1. Y₃GaAlN₅ in I4mm: r²SCAN+rVV10 computed minimum direct band gap 0.489 eV
2. SrPdO3 in P63mc: DSH computed minimum direct band gap 4.973 eV
3. KScSSe in P3m1: DD-RSH-CAM computed minimum direct band gap 3.502 eV
4. ordered Cd₀.₆₂₅Hg₀.₁₂₅Zn₀.₂₅S in P3m1, cell parameters taken from Cd₅HgZn₂Se₈: DD-PBE0 computed minimum direct band gap 1.541 eV
5. Rb₂TeO₃ (rubidium tellurite) in P321: HSE computed minimum direct band gap 4.940 eV
6. In₂ZrF₆ in C2/m: HSE computed minimum direct band gap 3.905 eV
7. ScGaAlN3 in I4mm: DD-RSH-CAM computed minimum direct band gap 2.217 eV
8. LiYCl₄ in C2/m, -1% [010] uniaxial strain: DD-r²SCANH+SOC computed minimum direct band gap 7.208 eV
9. P in Amm2, +2% biaxial strain in the (001) plane, other dimensions held: revPBE0 computed minimum direct band gap 2.475 eV; vs experimental value: unstrained P (black phosphorus, Cmce): band gap 0.3 eV (direct)
10. ordered CsNaS₀.₅Te₀.₅ in P4mm: MS2 computed minimum direct band gap 2.734 eV
11. HfGeSi₂O₈ in Immm: GGA-PBEsol computed minimum direct band gap 2.440 eV
12. BeGaAlTe₄ in I4̄: HISS+SOC computed minimum direct band gap 2.364 eV
13. Tl6WO12 in R-3: DD-RSH-CAM computed minimum direct band gap 1.771 eV
14. wurtzite aluminium arsenide, under 2 GPa: MS2 computed minimum direct band gap 2.380 eV; vs experimental value: AlAs (F-43m) at ambient pressure: smallest direct gap 3.1 eV
15. W2OF8 in C2/m: HISS computed minimum direct band gap 1.716 eV
16. 3R-molybdenum(IV) selenide in R3m, (0001) in-plane biaxial strain of +2.4%, no out-of-plane cell relaxation: HSE06+D3(BJ) computed minimum direct band gap 1.643 eV; vs experimental value: unstrained MoSe2 (2H, P63/mmc): smallest direct gap 1.69 eV (single crystal, 77 K, A exciton series limit, E perpendicular to c, exciton absorption series)
17. ordered AlP₀.₅As₀.₂₅Sb₀.₂₅ in R3m: HSE computed minimum direct band gap 1.401 eV
18. In₆P₃As₂Sb in Pmm2: r²SCAN+D3(BJ) computed minimum direct band gap 0.331 eV
19. monoclinic aluminum orthoniobate: LDA computed minimum direct band gap 3.716 eV
20. γ-tellurium(IV) oxide: r²SCAN computed minimum direct band gap 3.671 eV; vs experimental value: TeO2 (alpha-TeO2 (paratellurite), P41212): smallest direct gap 3.79 eV (powder, diffuse reflectance spectroscopy)
21. zinc-blende cadmium(II) selenide, +1.5% [110] uniaxial strain: optB86b-vdW computed minimum direct band gap 0.386 eV; vs experimental value: unstrained CdSe (sphalerite, F-43m): band gap 1.7 eV (300 K, direct)
22. Ga₂AlP₂As in I4̄m2, under 2 GPa: r²SCAN computed minimum direct band gap 1.853 eV
23. chalcopyrite ZnSnAs2 in I-42d: evGW0@r²SCAN computed minimum direct band gap 0.658 eV; vs experimental value: band gap 0.7 eV (polycrystal, thermal gap from Arrhenius slope of high-temperature conductivity)
24. MgZn₅Te₆ in P3m1: r²SCAN computed minimum direct band gap 1.816 eV
25. ordered Cd₀.₄Zn₀.₆S₀.₄Se₀.₆ in Imm2, -0.75% [010] uniaxial strain: DD-PBE0 computed minimum direct band gap 2.055 eV
26. InGa₅P₄As₂ in P3m1, cell parameters taken from InAl₅P₄As₂: evGW0@r²SCAN computed minimum direct band gap 1.367 eV
27. KLi5Bi2 in P3m1: r²SCAN+D3(BJ) computed minimum direct band gap 0.420 eV
28. KBaSb in F4̄3m: GGA-PBEsol computed minimum direct band gap 1.324 eV
29. ordered Ba₀.₅Ca₀.₅S in R3̄m, under biaxial strain of +1.6% in the (0001) plane: WC computed minimum direct band gap 2.358 eV
30. BaHBrCl in Pm: sX-LDA computed minimum direct band gap 5.742 eV
31. CdIn₂SiN₄ in I4̄2m: TASK computed minimum direct band gap 1.692 eV
32. ordered ZnGaSnSb₂.₅P₀.₅ in C2: HSE (remark: doubtful) computed minimum direct band gap 0.333 eV